DFT results

zinc-blende AlP (F-43m), (110) surface, 3.8 Å film by DFT-LDA => calculated VBM–CBM gap 2.2 eV; vs experiment: bulk AlP (F-43m): band gap = 2.45 eV (300 K, indirect absorption edge)
TaWMo (I4mm, no. 107), (100) surface plane, 6.4 Å slab by r2SCAN+rVV10 => surface energy σ 4.1 J/m²